Simulation summary

## WS3 (space group Pm-3m)
PET-MAD-S 1.6 (machine-learned potential) results
shear modulus (Hill average): 32.47 GPa
Young's modulus (Hill average): 89.37 GPa
elastic constant C11: 242.2 GPa
elastic constant C12: 59.38 GPa
elastic constant C44: 13.39 GPa
Poisson's ratio (Hill average): 0.376

## BiRuAl2O6 (space group R3)
PBEsol results
density: 7.315 g/cm³
mean distance to the nearest neighbour: 1.937 Å
lattice constant a: 5.193 Å
lattice constant c: 13.41 Å
mean distance from the Al site to its first shell of neighbours: 1.909 Å

## Sn4SiGe3 (space group Cm), +3% biaxial strain in the (001) plane
optB88-vdW results
density of states within about 0.2 eV of the Fermi level: 0.125 states/eV per atom
energy relative to the unstrained cell: 13.80 meV/atom
mean in-plane stress, positive in tension: 2.300 GPa

## GaSbSe2Te, 2D form, +4.5% in-plane biaxial strain
rSCAN results
remark: doubtful
ionization energy: 5.93 eV

## HfZrSnSe6 (space group P3m1)
LAK results
mean electron mass: 0.49 m_e

## MgCd2ZnS4 (space group P3m1)
r2SCAN results
calculated band gap: 2.02 eV

## GaN (space group P63/mmc), at 10 GPa
PBEsol results
remark: without LO-TO splitting
top optical phonon: 679 cm-1
measured: GaN (F-43m) at ambient pressure: highest zone-centre phonon 552 cm⁻¹

## WMoSe4, sheet, +4% biaxial strain in its plane
Stillinger-Weber (force field) results
remark: without LO-TO splitting
top optical phonon: 392 cm-1

## TiNbRu2 (space group P4/mmm), +1% biaxial strain in the (001) plane
MACE-MPA-0 (machine-learned potential) results
volume: 15.4 Å³/atom

## HfSiC2 (space group P63mc)
PBE results
hole mass (harmonic mean over directions): 0.415 m_e

## face-centered cubic Li
revPBE results
density of states within about 0.2 eV of the Fermi level: 0.499 states/eV per atom
mean Fermi velocity: 8.037 10⁵ m/s
Drude plasma energy (mean over directions): 6.590 eV
resistivity times mean free path, ρλ (mean over directions): 9.611 10⁻¹⁶ Ω m²
measured: Li (Im-3m): plasma energy 6.4 eV (Drude fit to optical data)

## CoNiGeSi (space group Pm), -1% uniaxial strain along [001]
PBE results
density of states within about 0.2 eV of the Fermi level: 0.358 states/eV per atom
energy relative to the unstrained cell: 0.655 meV/atom
uniaxial stress, positive in tension: -1.158 GPa

## C3Ge2Si (space group P3m1)
PBE0 results
calculated smallest direct gap: 5.176 eV

## Bi2IrCoO6 (space group P4mm)
BLYP results
density of states within about 0.2 eV of the Fermi level: 0.526 states/eV per atom
spin polarisation near the Fermi level: -43.94 %
largest spin moment on one atom: 1.040 μB

## LiTlZn2H6 (space group P4/mmm), pressurized to 5 GPa
LDA results
volume: 9.2 Å³/atom

## CrO3 (space group Ama2), +1% uniaxial strain along [100]
r²SCAN+D3(BJ) results
volume: 14.0 Å³/atom
measured: unstrained CrO3 (Ama2): volume 14.71 Å³/atom (diffraction)

## Mn5Co3N2 (space group Pmm2), under +3.6% shear between [010] and [100]
PET-OMat-S (machine-learned potential) results
energy relative to the unstrained cell: 2.773 meV/atom
shear stress: 2.333 GPa

## Hf3Zr2N5 (space group Immm), -1% biaxial strain in the (100) plane
r2SCAN results
density of states within about 0.2 eV of the Fermi level: 0.282 states/eV per atom
energy relative to the unstrained cell: 4.134 meV/atom
mean in-plane stress, positive in tension: -5.580 GPa

## open-framework Si (Si24)
PBE results
longest distance from Si to its first shell of neighbours: 2.391 Å

## RuNi (space group R-3m)
PBEsol results
density of states within about 0.2 eV of the Fermi level: 1.265 states/eV per atom
mean Fermi velocity: 3.816 10⁵ m/s

## AlN, +2% strain along the [11-20] axis, no transverse cell relaxation
GW (G0W0@PBE) results
calculated band gap: 5.24 eV
measured: unstrained AlN (2H, P63mc): band gap 6.2 eV (direct)

## CoNiTe2 (space group R-3m)
PET-OMat-S (machine-learned potential) results
lowest optical phonon at the zone centre (negative if imaginary): 88.65 cm⁻¹

## TiMo4 (space group Fmmm)
PET-MAD-S 1.6 (machine-learned potential) results
energy of formation: -0.06 eV/atom

## HfSiO4 (space group C2)
SevenNet-0 (machine-learned potential) results
energy of formation: -3.11 eV/atom
measured: HfSiO4 (I41/amd): formation enthalpy -2050 kJ/mol, or -3.542 eV/atom (powder, 298 K, drop solution calorimetry)

## In3Sb2As (space group P3m1)
B3LYP results
remark: doubtful: the run may have ended in a false, metastable or unconverged electronic or spin state
calculated band gap: 0.53 eV

## BaAg2S2 (space group P-3m1)
PBEsol results
lowest optical phonon at the zone centre (negative if imaginary): 54.26 cm⁻¹

## ZrSiO4 (space group P21/c), fixed GeSiO4 cell
PBEsol results
lowest optical phonon at the zone centre (negative if imaginary): -193.4 cm⁻¹
mean electronic relative permittivity: 5.008
long-wavelength refractive index (mean over directions): 2.238
measured: unstrained ZrSiO4 (zircon): refractive index 1.923 (at 589 nm, birefringent); unstrained ZrSiO4 (zircon, I41/amd): electronic permittivity 3.84 (above 10^12 Hz)

## Au5Sn (space group R32), +1.6% biaxial strain in the (10-10) plane
r2SCAN results
volume: 18.6 Å³/atom
measured: unstrained Au5Sn (R32): volume 17.88 Å³/atom (diffraction)

## Sr2HfZrO6 (space group I4/m)
PW91 results
energy of formation: -3.48 eV/atom

## LaBi2FeO6 (space group R3)
PBE results
energy of formation: -1.57 eV/atom

## BaAl2HfO6 (space group R32), fixed BaAl2TiO6 cell
mBJ results
calculated band gap: 4.51 eV

## In4AlP5 (space group R3m)
SevenNet-l3i5 (machine-learned potential) results
volume: 25.3 Å³/atom